Formula	Space group	Case	Functional	Remark	Result	expt.
La2Pt4Zn3Al intermetallic	P-4m2	-	r²SCAN-L	-	DOS near EF (about ±0.4 eV) 0.596 states/eV per atom	-
manganese iron carbide (MnFe2C)	P21/c	-	MACE-MPA-0 (machine-learned potential)	-	bulk modulus B 144 GPa	-
As2Se3	C2/m	Mn substituting for As (6-fold site), 1 in 12	LDA	doubtful: it includes the strain energy of another functional's geometry	substitutional energy -0.24 eV	-
Sc3CAs	Cmcm	La substituting for Sc (14-fold site), 5.56% La	PBEsol	-	DOS near EF (about ±0.4 eV) 0.771 states/eV per atom	-
Cd3AsI3	Pm	-	r²SCAN+rVV10	-	calculated widest gap in the density of states around EF 1.361 eV; calculated HOMO-LUMO gap 1.361 eV	-
Y8Ni	P-62m	neutral Y interstitial, 27-atom cell	PBEsol	-	DOS near EF (about ±0.4 eV) 1.186 states/eV per atom	-
RhPdBi4	P4/mmm	-	HSE06	-	elastic constant C33 133.2 GPa; elastic constant C44 19.19 GPa; Poisson's ratio (Hill) 0.366; longitudinal wave speed cL in a polycrystal 3.276 km s⁻¹; transverse sound velocity vt of the polycrystalline aggregate 1.508 km s⁻¹; Debye temperature from elastic wave velocities 172.3 K	-
cesium gold manganese bromide (Cs2AuMnBr6)	I4/mmm	neutral Cs interstitial, 30-atom cell	PBEsol	-	total magnetization of the cell 13 Bohr magnetons; largest on-site spin moment 3.962 Bohr magnetons	-
ZrPt3S2Se6	P3m1	-	rev-vdW-DF2	-	DOS near EF (about ±0.4 eV) 0.215 states/eV per atom	-
ordered InSe0.5S0.5	P-6m2	-	SevenNet-l3i5+D3(BJ) (machine-learned potential)	-	elastic constant C44 7.57 GPa; Poisson's ratio (Hill) 0.334	-
KBiSe2	R3m	-	HLE16	-	hole effective mass mh* harmonically averaged over directions 1.869 mₑ	-
Sr2ZnGa3Al4 intermetallic	P-4m2	Hg substituting for Ga (4-fold site), 1 in 12	TM	doubtful: it includes the strain energy of another functional's geometry	substitutional energy 0.30 eV	-
SrS3	P-421m	-	PBEsol	-	frequency of the lowest Γ-point optical mode (negative values denote imaginary frequencies) 92.72 cm^-1; orientationally averaged electronic relative permittivity εr,∞ 7.096; direction-averaged n(0) 2.664	-
ordered Hf0.25Zr0.5Ti0.25Se2	C2/m	-	LDA	doubtful: it includes the strain energy of another functional's geometry	E_f -1.31 eV/atom	-
SnZnSSe	P3m1	sheet, 2 layers	rVV10	-	calculated Eg^dir 1.253 eV	-
TaTi3Cu3 intermetallic	P6mm	-	PET-OMAD-S (machine-learned potential)	-	bulk modulus B 138 GPa	-
Hf3Zn2 intermetallic	P4/mmm	-	PBEsol	-	frequency of the lowest Γ-point optical mode (negative values denote imaginary frequencies) 48.74 cm^-1	-
ZnV2O6 (zinc metavanadate)	Amm2	(110) face, 5.6 Å film	HISS	-	ionisation energy 9.41 eV	-
ordered PbS0.25Te0.75	C2/m	-	PBEsol	-	calculated Eg^dir 0.568 eV	-
CaLaSi2	-	(001) film, about 13 Å thick (on the ordered crystal's own axes), with Ga for the outermost Si	PBEsol	-	vacuum work function 4.06 eV	-
CoPt4 intermetallic	I4/m	-	PET-OMat-S (machine-learned potential)	-	E_f -0.04 eV/atom	-
Fe13Si3	Pm-3m	-	LDA	-	DOS near EF (about ±0.4 eV) 1.068 states/eV per atom; spin polarisation near the Fermi level 24.34 %; largest on-site spin moment 2.305 Bohr magnetons	-
TiSe (titanium monoselenide)	P-6m2	-	r2SCAN	-	calculated VBM–CBM gap 0.00 eV	-
tantalum tungsten nitride (TaWN)	P31m	(10-10) face, 4.5 Å film	PBEsol	-	specific surface energy 2.84 J/m²	-
CuSiAsS	R3m	-	PET-OMAD-S (machine-learned potential)	-	elastic constant C44 30.90 GPa; Poisson's ratio (Hill) 0.301; longitudinal wave speed cL in a polycrystal 5.487 km s⁻¹; transverse sound velocity vt of the polycrystalline aggregate 2.927 km s⁻¹; Debye temperature from elastic wave velocities 366.6 K	-
ytterbium iron germanide (YbFeGe)	C2/m	-	PBEsol	-	a-axis length 9.885 Å; cell parameter along the b axis 4.095 Å; c-axis length 6.836 Å; mass per unit volume 9.733 g/cm3; average distance from each atom to its closest neighbor 2.507 Å; angle β between the conventional lattice vectors a and c 132.0 °	a = 10.575, b = 3.903, c = 6.712 Å (X-ray powder diffraction, on the paper's own axes)
sodium gold carbide (NaAuC2)	P4/mmm	-	HSE06	-	calculated VBM–CBM gap 1.71 eV	-
Li2MgCoF6	R3	-	SOGGA11-X	-	calculated widest gap in the density of states around EF 8.800 eV; calculated HOMO-LUMO gap 8.800 eV; largest on-site spin moment 2.795 Bohr magnetons	-
Ti2InN MAX phase	-	(11-20) face, 6.1 Å film	LDA	-	vacuum work function 3.36 eV	-
SrHgPb intermetallic	Cmc21	-	HSE12s	-	DOS near EF (about ±0.4 eV) 0.184 states/eV per atom	-
TiMo7	P4/mmm	neutral Mo-on-Ti antisite, 32-atom cell	r2SCAN	-	DOS near EF (about ±0.4 eV) 0.500 states/eV per atom	-
GaI2 (gallium diiodide)	C2/m	-	HISS	-	calculated widest gap in the density of states around EF 2.192 eV; calculated HOMO-LUMO gap 2.192 eV	-